Q: What does r²SCAN give for LuTeH [P-6m2]?
A: The lattice parameter a is 3.914 Å, the c-axis length is 4.146 Å, the mass per unit volume is 9.165 g/cm3, the average nearest-neighbour interatomic distance is 2.529 Å and the average nearest-neighbor distance around Te (CN = 12) is 3.067 Å.

Task: estimate the r²SCAN result for MgCdSTe [Pmm2] (remark: doubtful: a label or description may not fit the structure that was computed).
Answer: lattice parameter a 4.351 Å and cell length b 4.374 Å

Q: What does r²SCAN give for RhPt2 [Immm]?
A: The lattice parameter a is 2.759 Å, the cell length b is 3.887 Å, the c-axis length is 8.261 Å, the mass per unit volume is 18.48 g/cm3 and the average nearest-neighbour interatomic distance is 2.736 Å.

Q: What does r²SCAN give for In4P2AsSb [P3m1] (under 2 GPa pressure)?
A: The lattice parameter a is 4.266 Å, the c-axis length is 14.09 Å, the mass per unit volume is 5.367 g/cm3, the average nearest-neighbour interatomic distance is 2.588 Å, the minimum distance from Sb to its nearest neighbors is 2.719 Å and the maximum distance from Sb to its first-shell neighbors is 2.798 Å.

Q: What does r²SCAN give for Ca3Ag2Zn [Cmmm]?
A: The lattice parameter a is 5.186 Å, the cell length b is 15.62 Å, the c-axis length is 3.677 Å, the mass per unit volume is 4.477 g/cm3 and the average nearest-neighbour interatomic distance is 3.176 Å.

Q: What does r²SCAN give for GaIn3P2Sb2 [C2] (+3% (100) biaxial strain)?
A: The lattice parameter a is 13.28 Å, the cell length b is 6.317 Å, the c-axis length is 6.304 Å, the mass per unit volume is 5.106 g/cm3, the average nearest-neighbour interatomic distance is 2.552 Å and the minimum distance from Ga to its nearest neighbors is 2.413 Å.

As measured, AgSnF6 (P-1) has a = 5.204, b = 5.253, c = 5.632 Å (powder, on the paper's own axes).
Q: What does GGA-PBEsol give for AgSnF6 [P-1] (remark: doubtful)?
A: The lattice parameter a is 5.273 Å and the cell length b is 5.409 Å.

Q: What does r²SCAN give for ZrTiIr [Imma]?
A: The lattice parameter a is 5.375 Å, the cell length b is 5.508 Å, the c-axis length is 7.092 Å, the mass per unit volume is 10.48 g/cm3 and the average nearest-neighbour interatomic distance is 2.727 Å.

Q: What does r²SCAN give for NiCu3La6 [Amm2] (uniaxially strained by +0.5% along [010])?
A: The lattice parameter a is 5.130 Å, the cell length b is 5.171 Å, the c-axis length is 20.20 Å, the mass per unit volume is 6.710 g/cm3, the average nearest-neighbour interatomic distance is 3.064 Å and the minimum distance from Ni to its nearest neighbors is 3.013 Å.

Experiment gives Rb2ZrCl6 (Fm-3m) a density of 2.94 g/cm³ (298 K).
Q: What does r2SCAN+D3(BJ) give for Rb2ZrCl6 [R-3]?
A: The lattice parameter a is 7.133 Å, the c-axis length is 17.47 Å, the mass per unit volume is 3.073 g/cm3, the average nearest-neighbour interatomic distance is 2.706 Å, the minimum distance from Zr to its nearest neighbors is 2.468 Å and the maximum distance from Zr to its first-shell neighbors is 2.468 Å.

Q: What does r²SCAN give for RbCa2Cl5 [Immm] (at 3 GPa)?
A: The lattice parameter a is 4.071 Å, the cell length b is 6.873 Å, the c-axis length is 14.24 Å, the mass per unit volume is 2.858 g/cm3, the average nearest-neighbour interatomic distance is 2.797 Å and the minimum distance from Rb to its nearest neighbors is 3.405 Å.

Task: estimate the GGA-PBEsol result for NbTaC [P-1].
Answer: lattice parameter a 3.102 Å, cell length b 5.377 Å, c-axis length 5.829 Å, mass per unit volume 11.54 g/cm3, average nearest-neighbour interatomic distance 2.176 Å and average nearest-neighbor distance around Nb (CN = 3) 2.184 Å

Q: What does r²SCAN give for Sr2Sc2O5 [C2/m] (at 2.5 GPa)?
A: The lattice parameter a is 11.45 Å, the cell length b is 4.045 Å, the c-axis length is 6.483 Å, the mass per unit volume is 4.636 g/cm3, the average nearest-neighbour interatomic distance is 2.157 Å and the minimum distance from Sr to its nearest neighbors is 2.440 Å.

Task: estimate the r²SCAN result for CdMg3TeS3 [R3m] (uniaxially strained by -0.5% along [11-20]).
Answer: lattice parameter a 8.373 Å, c-axis length 10.19 Å, mass per unit volume 3.305 g/cm3, average nearest-neighbour interatomic distance 2.521 Å, minimum distance from Mg to its nearest neighbors 2.478 Å and maximum distance from Mg to its first-shell neighbors 2.715 Å

Q: What does GGA-PBEsol give for Pb3CdS3Se [R3m]?
A: The lattice parameter a is 4.120 Å, the c-axis length is 40.34 Å, the mass per unit volume is 7.637 g/cm3 and the average nearest-neighbour interatomic distance is 2.882 Å.

Q: What does r²SCAN give for In2SSe2 [I41md]?
A: The lattice parameter a is 7.483 Å, the c-axis length is 12.14 Å, the mass per unit volume is 4.099 g/cm3, the average nearest-neighbour interatomic distance is 2.491 Å and the average nearest-neighbor distance around In (CN = 4) is 2.585 Å.

Q: What does HSE give for Hg2Cd3MgS6 [P3m1] (uniaxially strained by +1.6% along [11-20])?
A: The lattice parameter a is 4.148 Å, the c-axis length is 20.14 Å, the mass per unit volume is 5.223 g/cm3, the average nearest-neighbour interatomic distance is 2.529 Å, the minimum distance from Mg to its nearest neighbors is 2.456 Å and the maximum distance from Mg to its first-shell neighbors is 2.507 Å.

Q: What does r²SCAN give for InAuZr [P-6m2] (remark: doubtful: the cell's symmetry or starting geometry may have kept it from a lower structure)?
A: The lattice parameter a is 4.696 Å, the c-axis length is 3.197 Å and the mean bond length between the In site and its 3 nearest neighbours is 2.711 Å.

Experiment gives ZrO2 (P42/nmc) a = 5.11 Å (tetragonal, face-centred fluorite-type cell) and a density of 6.1 g/cm³ (tetragonal, high-temperature form).
Task: estimate the r²SCAN result for ZrO2 [P42/nmc].
Answer: lattice parameter a 3.603 Å, c-axis length 5.225 Å, mass per unit volume 6.032 g/cm3, average nearest-neighbour interatomic distance 2.077 Å, minimum distance from Zr to its nearest neighbors 2.077 Å and maximum distance from Zr to its first-shell neighbors 2.077 Å

Q: What does r²SCAN give for SnBa2Ge [Amm2] (+0.75% (001) biaxial strain)?
A: The lattice parameter a is 4.548 Å, the cell length b is 5.294 Å, the c-axis length is 12.28 Å, the mass per unit volume is 5.235 g/cm3, the average nearest-neighbour interatomic distance is 3.204 Å and the minimum distance from Ge to its nearest neighbors is 2.834 Å.

Task: estimate the HSE result for AlGa2BP4 [P3m1].
Answer: lattice parameter a 3.690 Å, c-axis length 12.35 Å, mass per unit volume 3.435 g/cm3, average nearest-neighbour interatomic distance 2.217 Å, minimum distance from B to its nearest neighbors 1.989 Å and maximum distance from B to its first-shell neighbors 2.218 Å

Q: What does r²SCAN give for Al3Sc2N5 [Imm2]?
A: The lattice parameter a is 3.222 Å, the cell length b is 16.71 Å, the c-axis length is 4.414 Å, the mass per unit volume is 3.366 g/cm3 and the average nearest-neighbour interatomic distance is 1.934 Å.

Q: What does r²SCAN give for Cd6TeS4Se [Cm]?
A: The lattice parameter a is 7.385 Å, the cell length b is 12.81 Å, the c-axis length is 6.950 Å, the mass per unit volume is 5.098 g/cm3, the average nearest-neighbour interatomic distance is 2.579 Å and the lattice angle β of the conventional cell is 90.00 °.

Task: estimate the r²SCAN result for Pt3Ti2ZrSi3 [P3m1] (-2% (0001) biaxial strain).
Answer: lattice parameter a 4.117 Å, c-axis length 10.51 Å, mass per unit volume 9.214 g/cm3, average nearest-neighbour interatomic distance 2.530 Å, minimum distance from Zr to its nearest neighbors 2.596 Å and maximum distance from Zr to its first-shell neighbors 2.684 Å

Task: estimate the r2SCAN+D3(BJ) result for GaAlSSe2 [Cm].
Answer: lattice parameter a 6.401 Å, cell length b 3.697 Å, c-axis length 9.462 Å, mass per unit volume 4.365 g/cm3, average nearest-neighbour interatomic distance 2.362 Å and ⟨dNN⟩ for S 2.221 Å

In the lab, KrF2 (I4/mmm) at ambient pressure shows a = 4.179, c = 6.489 Å (single crystal, 148 K, single-crystal X-ray diffraction). In the lab, KrF2 (solid) at ambient pressure shows a density of 3.24 g/cm³.
Q: What does HSE06+D3 give for α-krypton(II) fluoride (under 2 GPa pressure)?
A: The lattice parameter a is 4.017 Å, the c-axis length is 6.444 Å, the mass per unit volume is 3.890 g/cm3, the average nearest-neighbour interatomic distance is 1.875 Å, the minimum distance from Kr to its nearest neighbors is 1.875 Å and the maximum distance from Kr to its first-shell neighbors is 1.875 Å.

Task: estimate the r²SCAN result for MgZnO2 [P-6m2] (+1.6% uniaxial strain along [1-100]).
Answer: lattice parameter a 3.505 Å, c-axis length 4.262 Å, mass per unit volume 4.512 g/cm3, average nearest-neighbour interatomic distance 2.011 Å, minimum distance from Mg to its nearest neighbors 2.010 Å and maximum distance from Mg to its first-shell neighbors 2.131 Å

Q: What does r²SCAN give for GaInZn2Ag4 [Cmmm] (uniaxially strained by +0.75% along [001])?
A: The lattice parameter a is 5.826 Å, the cell length b is 7.863 Å, the c-axis length is 5.961 Å, the mass per unit volume is 9.082 g/cm3, the average nearest-neighbour interatomic distance is 2.854 Å and the minimum distance from Zn to its nearest neighbors is 2.843 Å.

Task: estimate the HSE result for RaMg2S3 [Immm].
Answer: lattice parameter a 4.190 Å, cell length b 5.239 Å, c-axis length 12.99 Å, mass per unit volume 4.319 g/cm3, average nearest-neighbour interatomic distance 2.629 Å and average nearest-neighbor distance around S (CN = 2) 2.494 Å

When LiGaTe2 (I-42d) is measured, a = 6.338, c = 11.701 Å (chalcopyrite, 300 K, powder XRD).
Task: estimate the GGA-PBEsol result for chalcopyrite lithium gallium ditelluride.
Answer: lattice parameter a 6.319 Å, c-axis length 11.76 Å, mass per unit volume 4.693 g/cm3, average nearest-neighbour interatomic distance 2.649 Å and average nearest-neighbor distance around Li (CN = 4) 2.728 Å

Q: What does r²SCAN give for InZrSc [P63/mmc]?
A: The lattice parameter a is 5.037 Å, the c-axis length is 6.157 Å, the mass per unit volume is 6.162 g/cm3 and the average nearest-neighbour interatomic distance is 2.965 Å.

Q: What does r²SCAN give for SnSrN [P4/nmm]?
A: The lattice parameter a is 4.006 Å, the c-axis length is 7.909 Å, the mass per unit volume is 5.764 g/cm3 and the average nearest-neighbour interatomic distance is 2.201 Å.